DFT results

[r²SCAN] orthorhombic potassium sulfide in Pnma: cell volume per atom = 31 A^3/atom [measured: K2S (Fm-3m): volume = 33.65 Å³/atom (diffraction)]
[rVV10] trigonal Pb2CdI6 in P-31m: cell volume per atom = 41 A^3/atom
[SCAN] cubic PdCu4As in F-43m: cell volume per atom = 13 A^3/atom
[PET-OMAD-S (machine-learned potential)] orthorhombic GaB2As3 in Imm2: cell volume per atom = 16 A^3/atom
[PET-OMAD-S (machine-learned potential)] orthorhombic ordered Cd0.25Hg0.75S0.5Te0.5 in Amm2: cell volume per atom = 30 A^3/atom
[HSE06] TaNbSi2As2 in P4mm: cell volume per atom = 16 A^3/atom
[SevenNet-l3i5 (machine-learned potential)] orthorhombic TiIrAl4 in Cmmm: cell volume per atom = 18 A^3/atom
[PBEsol] TiSSe in Pnma: cell volume per atom = 20 A^3/atom
[PBEsol] cubic CdHfF6 in Fm-3m: cell volume per atom = 19 A^3/atom
[r²SCAN] beta-molybdenum diboride, at 2.5 GPa: cell volume per atom = 9 A^3/atom [measured: MoB2 (P6/mmm) at ambient pressure: volume = 8.14 Å³/atom (diffraction)]
[r²SCAN] trigonal Pb5CdS5Se in P3m1: cell volume per atom = 26 A^3/atom
[r²SCAN] alpha-Sn in Fd-3m: cell volume per atom = 35 A^3/atom [measured: volume = 34.19 Å³/atom (diffraction)]
[r²SCAN] trigonal YSc4AlN6 in P-3m1: cell volume per atom = 11 A^3/atom
[r²SCAN] BaCaW2O8 in I-4: cell volume per atom = 15 A^3/atom
[PBEsol0+SOC] AlGa3SnSb2Te in Cm: cell volume per atom = 29 A^3/atom
[SevenNet-0 (machine-learned potential)] rhombohedral ordered In0.4Al0.6As0.4Sb0.6 in R3m, -4.5% (0001) biaxial strain: cell volume per atom = 29 A^3/atom